| compound | space group | system | functional | result | observed |
|---|---|---|---|---|---|
| rhombohedral In3Ga2P2As3 | R3m, no. 160 | -0.5% (0001) biaxial strain | r2SCAN | lattice constant a 4.113 Å; lattice constant c 51.03 Å; density 5.134 g/cm³; mean distance to the nearest neighbour 2.493 Å; shortest distance from Ga to its first shell of neighbours 2.443 Å; longest distance from Ga to its first shell of neighbours 2.499 Å | - |
| orthorhombic TlGaSeTe | Fmmm, no. 69 | -2% uniaxial strain parallel to [100] | HSE06@PBE | calculated band gap 0.78 eV | - |
| orthorhombic HgSb | Pbca, no. 61 | - | PBEsol | density of states within about 0.4 eV of the Fermi level 0.159 states/eV per atom | - |
| monoclinic PbCd3Se2Te2 | Pm, no. 6 | -1.6% (010) biaxial strain | PBE | energy relative to the unstrained cell 2.636 meV/atom; mean in-plane stress, positive in tension -0.681 GPa | - |
| monoclinic In3Se2S | Cm, no. 8 | - | PBE0@PBE | calculated band gap 1.59 eV | - |
| β-Fe2PO5 | I41/amd | at 10 GPa | LDA | density of states within about 0.4 eV of the Fermi level 0.562 states/eV per atom; largest spin moment on one atom 3.420 μB | Fe2PO5 (Pnma) at ambient pressure: ordered moment 4.22 μB (for Fe, the larger of two iron sites, at 12.1 K) |
| rhombohedral Hf2Zr2CN3 | R3m, no. 160 | +1% uniaxial strain parallel to [0001] | PET-OMat-S (machine-learned potential) | volume 12.2 Å³ per atom | - |
| tausonite (strontium titanium trioxide) | - | -2.4% (110) biaxial strain | GLLB-SC | calculated band gap 3.81 eV | unstrained SrTiO3 (Pm-3m): band gap 3.2 eV (powder, photoelectrochemical photocurrent spectrum) |
| hexagonal Ru7B3 | P63mc, no. 186 | -1% (10-10) biaxial strain | PBEsol | density of states within about 0.4 eV of the Fermi level 0.840 states/eV per atom; energy relative to the unstrained cell 3.655 meV/atom; mean in-plane stress, positive in tension -5.133 GPa | - |
| trigonal RuAl2 | P-3m1, no. 164 | lattice fixed to that of CoAl2 | PBEsol | density of states within about 0.2 eV of the Fermi level 0.584 states/eV per atom; mean Fermi velocity 5.074 10⁵ m/s | - |
| Li2GeWO6 | P4/m | on the lattice of Li2PbWO6 | PBEsol | mean distance to the nearest neighbour 2.079 Å; mean distance from the Ge site to its 6 nearest neighbours 1.993 Å | - |
| trigonal ZrSnS2Se2 | P3m1, no. 156 | - | optB88-vdW | hole mass (harmonic mean over directions) 0.320 m_e | - |
| galena (PbS) | Fm-3m | at 2 GPa | AM05 | mean electron effective mass 0.13 electron masses | PbS (Fm-3m) at ambient pressure: electron mass 0.1 m_e |
| MoReS4 | - | isolated sheet, under an in-plane biaxial strain of -0.8% | LDA | density of states within about 0.2 eV of the Fermi level 0.466 states/eV per atom; energy relative to the unstrained cell 1.405 meV/atom; mean in-plane stress, positive in tension -1.061 N/m | - |
| wurtzite AlSb | P63mc | +0.5% biaxial strain in the (11-20) plane | PBE | calculated smallest direct gap 0.919 eV | unstrained AlSb (F-43m): smallest direct gap 2.15 eV |
| T′-Nd2CuO4 | I4/mmm | - | PBE | lattice constant a 3.953 Å; lattice constant c 11.98 Å; density 7.379 g/cm³; mean distance to the nearest neighbour 2.178 Å; shortest distance from O to its first shell of neighbours 1.976 Å; longest distance from O to its first shell of neighbours 2.329 Å | a = 3.941, c = 12.163 Å (Nd2CuO4 type (T')), density 7.3 g/cm³ (tetragonal) |